We ran GGA-PBEsol on NbTaC₂ (space group R3̄m, No. 166) and found that its lattice parameter a is 3.143 Å, its c is 15.41 Å, its theoretical density is 11.25 g/cm³, its mean nearest-neighbour distance is 2.219 Å, its shortest Nb–neighbor distance in the first coordination shell is 2.232 Å and its distance from Nb to its farthest first-shell neighbor is 2.232 Å.
When GaAlN2 (space group P3m1) is calculated with GGA-PBE, the computed lowest direct band-gap energy E_dir is 2.708 eV.
We ran GGA-PBEsol on Zr2Ti2NbN5 (space group Immm) (+3% biaxial strain in the (100) plane) and found that its density of states within about 0.2 eV of the Fermi energy is 0.386 states/eV per atom, its strain-induced change in total energy is 30.32 meV/atom and its average in-plane stress (σxx + σyy)/2 (tensile > 0) is 15.26 GPa.
When wurtzite CdSe (space group P63mc) (+1.6% biaxial strain in the (11-20) plane) is calculated with GGA-PBEsol, the (112̄0) out-of-plane strain is -1.734 %.
When In₂PAs (space group P4̄m2, No. 115) is calculated with DFT-LDA, the theoretical density is 5.335 g/cm³, the mean nearest-neighbour distance is 2.556 Å, the lattice parameter a is 4.196 Å, the c is 5.933 Å and the avg. NN distance at the In site (4 neighbors) is 2.570 Å.
We ran r²SCAN on CsCl-type LiAu (space group Pm-3m) (+3% biaxial strain in the (111) plane) (remark: doubtful) and found that its lattice parameter a is 3.130 Å, its distance from Li to its farthest first-shell neighbor is 2.735 Å and its (111) out-of-plane strain is -1.148 %.
We ran GGA-PBE on Mg2InGaAl2O8 (space group Pm) and found that its mean atomic volume is 11.0 Å3/atom.
We ran GGA-PBE on CdAs₂O₆ (space group P3̄1m, No. 162) and found that its average ε∞ is 4.149, its direction-averaged n(0) is 2.037 and its optical birefringence (extraordinary minus ordinary) is -0.162.
When SnSe₂ (space group P6₂22, No. 180) is calculated with HSE, the computed lowest direct band-gap energy E_dir is 0.874 eV. Experiment gives SnSe2 (CdI2 type, P-3m1) a smallest direct gap of 1.62 eV (single crystal, 300 K, forbidden direct transitions, optical absorption edge).
When Zr₂N₂O (space group I4/mmm, No. 139) is calculated with SevenNet-0 (machine-learned potential), the heat of formation is -2.03 eV atom⁻¹.
We ran r²SCAN+D3(BJ)-ATM on NbWO₄ (space group P6̄m2, No. 187) and found that its heat of formation is -2.21 eV atom⁻¹.
When bcc In is calculated with DFT-LDA, the mean atomic volume is 24.5 Å3/atom. When In (I4/mmm) is measured, the volume is 25.49 Å³/atom (diffraction).